Simulation summary

Experiment gives unstrained Ta3B4 (Immm) a volume of 10.30 Å³/atom (diffraction).
Task: estimate the DFT-r2SCAN result for Ta3B4 in Immm (uniaxially strained by -1.5% along [001]).
Answer: average volume per atom 10.2 Å³/atom

Q: What does rVV10 give for C6Cl2N4S2 in P21/c (under 6 GPa)?
A: The average volume per atom is 12.6 Å³/atom.

Q: What does DFT-PBEsol give for Y2PdSi in P21/m?
A: The average volume per atom is 21.9 Å³/atom.

Q: What does PET-OMAD-S (machine-learned potential) give for ordered LaAl0.75Ga0.25 in C2/m?
A: The average volume per atom is 25.0 Å³/atom.

Q: What does DFT-PBEsol give for Ti2VNi3 in R-3m (uniaxially strained by -1% along [1-100])?
A: The average volume per atom is 12.6 Å³/atom.

Q: What does SevenNet-0 (machine-learned potential) give for ordered Sn0.25Ge0.75Se in R-3m?
A: The average volume per atom is 24.2 Å³/atom.

In experiments on unstrained TaSe2 (P63/mmc), the volume is 21.67 Å³/atom (diffraction).
Task: estimate the rev-vdW-DF2 result for TaSe2 in R-3m ((0001) in-plane biaxial strain of +1.6%).
Answer: average volume per atom 22.9 Å³/atom

As measured, GdH3 (P-3c1) has a volume of 10.13 Å³/atom (diffraction).
Task: estimate the PET-OMat-S (machine-learned potential) result for GdH3 in P63/mmc.
Answer: average volume per atom 10.1 Å³/atom

When Sb2SeTe2 (R-3m) is measured, the volume is 30.32 Å³/atom (302 K, diffraction).
Task: estimate the PET-OMAD-S+D3(BJ) (machine-learned potential) result for tetradymite-type Sb2SeTe2 in R-3m.
Answer: average volume per atom 28.0 Å³/atom

Q: What does MACE-MPA-0 (machine-learned potential) give for TlAgMnSnI6 in R3?
A: The average volume per atom is 39.2 Å³/atom.

Task: estimate the r²SCAN+rVV10 result for Si4H8N2S2 in C2/c.
Answer: average volume per atom 13.8 Å³/atom

Task: estimate the DFT-PBEsol result for Zr2VNiGe2 in P-4m2.
Answer: average volume per atom 16.1 Å³/atom

Q: What does N12 give for CdZn3S3Se in Cm?
A: The average volume per atom is 21.4 Å³/atom.

Q: What does rev-vdW-DF2 give for SeS in P1 (at 6 GPa) (remark: doubtful: it relaxed to a cell whose proportions differ from the given one's by over 8%)?
A: The average volume per atom is 20.0 Å³/atom.

In the lab, LaTiO3 (Pm-3m) shows a volume of 12.05 Å³/atom (diffraction).
Task: estimate the HSEsol result for LaTiO3 in Imma.
Answer: average volume per atom 11.8 Å³/atom

In experiments on C16H30Si2 (P-1), the volume is 9.78 Å³/atom (178 K, diffraction).
Q: What does r²SCAN+D3(BJ) give for C16H30Si2 in P-1 (remark: doubtful: two programs disagree under rVV10)?
A: The average volume per atom is 9.0 Å³/atom.

Q: What does DFT-HSE06 give for GaB2NSb2 in P3m1?
A: The average volume per atom is 16.0 Å³/atom.

Task: estimate the DFT-HSE06 result for MoP2 in C2/m (uniaxially strained by +2.4% along [001]).
Answer: average volume per atom 14.5 Å³/atom

Q: What does DFT-r2SCAN give for TaNb3Ni8 in P3m1?
A: The average volume per atom is 12.7 Å³/atom.

Q: What does MEAM (force field) give for NiPt in Amm2 (uniaxially strained by -0.5% along [001])?
A: The average volume per atom is 13.1 Å³/atom.

Task: estimate the DFT-PBEsol result for VRu2MoN4 in P3m1.
Answer: average volume per atom 9.4 Å³/atom

Task: estimate the rev-vdW-DF2 result for HfGe2SSe5 in Cm.
Answer: average volume per atom 23.6 Å³/atom

Q: What does DFT-r2SCAN give for Y3Ta2N5O2 in I4/mmm?
A: The average volume per atom is 13.3 Å³/atom.

Q: What does LAK give for BeCAs2 in I-42d?
A: The average volume per atom is 15.7 Å³/atom.

Task: estimate the MACE-MPA-0 (machine-learned potential) result for VPt4Si5 in P3m1.
Answer: average volume per atom 16.1 Å³/atom

Task: estimate the DFT-r2SCAN result for Ir7Zn in Fm-3m.
Answer: average volume per atom 14.2 Å³/atom

Q: What does HSE06+D3 give for ordered In0.875Ga0.125Te0.375Se0.625 in P3m1?
A: The average volume per atom is 31.8 Å³/atom.

Task: estimate the r²SCAN+D3(BJ) result for ordered W0.5Mo0.5S2 in P-6m2 (P-6m2 chemical order, 0% hetero-pairs).
Answer: average volume per atom 17.9 Å³/atom

Task: estimate the rigid-ion Morse (force field) result for ordered Zr0.5Ti0.5O2 in R-3m.
Answer: average volume per atom 10.5 Å³/atom

Measurements on NiSn (P63/mmc) find a volume of 18.18 Å³/atom (diffraction).
Q: What does DFT-HSE06 give for NiSn in C2/m?
A: The average volume per atom is 16.2 Å³/atom.

Task: estimate the DFT-r2SCAN result for Cu3Sn2Sb in P4/mmm.
Answer: average volume per atom 18.6 Å³/atom

Task: estimate the DFT-r2SCAN result for Sn5C4O in R-3m.
Answer: average volume per atom 14.0 Å³/atom